With HSE, we obtain for LaAlO3 [Imma] a calculated least direct gap of 5.20 eV. As measured, LaAlO3 (R-3c) has a band gap of 5.6 eV (single crystal, optical measurement).
Calculations on CaGeF₆ [R3̄] with HSE yield a calculated least direct gap of 9.12 eV and a calculated band gap with spin-orbit coupling of 9.01 eV.
Calculations on CdK₄As₂ [R3̄m] with HSE06+D3 yield a calculated least direct gap of 1.48 eV, a calculated band gap with spin-orbit coupling of 1.36 eV, a density of 2.76 g/cm³ and an energy above competing phases of 19 meV/atom.
With HSE, we obtain for K₃BN₂ [P2₁/c] a calculated least direct gap of 2.77 eV.
Calculations on AuRbS₃ [C2/c] with HSE yield a calculated least direct gap of 3.00 eV and a calculated band gap with spin-orbit coupling of 2.85 eV.
Calculations on La2Sn2O7 [Fd-3m] with r²SCAN yield a calculated least direct gap of 3.52 eV. Experimentally, it has a band gap of 4.3 eV (pyrochlore).
With HSE, we obtain for CdCu₂SiTe₂S₂ [Fmm2] a calculated least direct gap of 1.25 eV and a calculated band gap with spin-orbit coupling of 1.13 eV.
Calculations on GeSiS₄ [I4̄] with r²SCAN yield a calculated least direct gap of 3.01 eV and a calculated band gap with spin-orbit coupling of 2.79 eV.
With HSE, we obtain for stibnite Sb2S3 [Pnma] a calculated least direct gap of 1.95 eV. In experiments on it, the smallest direct gap is 1.72 eV (single crystal, direct, optical absorption).
Calculations on SrPbS2 [R-3m] with HSE yield a calculated least direct gap of 2.46 eV and a calculated band gap with spin-orbit coupling of 2.05 eV.
Calculations on cadmium thiogallate (CdGa₂S₄) with HSE yield a calculated least direct gap of 3.31 eV and a calculated band gap with spin-orbit coupling of 3.28 eV. In the lab, it shows a smallest direct gap of 3.44 eV (optical absorption) and a band gap of 3.44 eV (defect chalcopyrite, 298 K).
With HSE, we obtain for SnRb₂Si₃O₉ [P6₃/m] a calculated least direct gap of 6.26 eV, a calculated band gap with spin-orbit coupling of 5.91 eV, a density of 3.99 g/cm³ and an energy above competing phases of -41 meV/atom.
With HSE, we obtain for LiZr2(PO4)3 [P21/c] a calculated least direct gap of 6.36 eV.
Calculations on stannite copper zinc germanium sulfide [I4̄2m] with HSE yield a calculated least direct gap of 1.70 eV, a density of 4.32 g/cm³ and an energy above competing phases of 6 meV/atom. In experiments on Cu2ZnGeS4 (I-42m), the band gap is 2.25 eV (stannite, 300 K, direct) and the density is 4.354 g/cm³ (stannite, 300 K, X-ray).
Calculations on MoAlO₄ [Cmmm] with r2SCAN+U yield a calculated least direct gap of 1.74 eV and a calculated band gap with spin-orbit coupling of 1.66 eV.
With HSE, we obtain for CdBiSe₂Br [Pnma] a calculated least direct gap of 2.20 eV and a calculated band gap with spin-orbit coupling of 1.68 eV.